Compound	Space group	Theory	Result	lab value
Na2O2	P-62m	DD-r²SCANH	E_g^dir − E_g (DD-r2SCANH) 0.47 eV	-
Eu2ZnH4Br2	C2/c	DFT-r2SCAN	average volume per atom 17.8 Å^3/atom	-
lutetium oxide chloride	P4/nmm, No. 129	rev-vdW-DF2	formation energy per atom -3.18 eV per atom	LuOCl (phase not stated): formation enthalpy -227 kcal/mol (298 K)
LiBeBO3	P-1	DFT-r2SCAN	average volume per atom 8.4 Å^3/atom	volume 8.54 Å³/atom (293 K, diffraction)
CoPt2IrO6	Imma	r²SCAN+U	mass density 11.01 g cm⁻³; Fermi-level density of states 0.171 per eV per atom	-
BaSiO3	P212121	DFT-r2SCAN	average volume per atom 16.1 Å^3/atom	-
Rb₂Nb₂P₂S₁₁	P2₁/m, No. 11	r²SCAN+rVV10	mass density 2.97 g cm⁻³; signed distance to the hull of all other phases (positive above) -11 meV/atom; cohesive energy E_c 4.24 eV per atom	-
ZnTiTa₂O₈	P2, No. 3	r²SCANh	calculated minimum direct band gap 4.19 eV; mass density 7.64 g cm⁻³; signed distance to the hull of all other phases (positive above) 10 meV/atom	-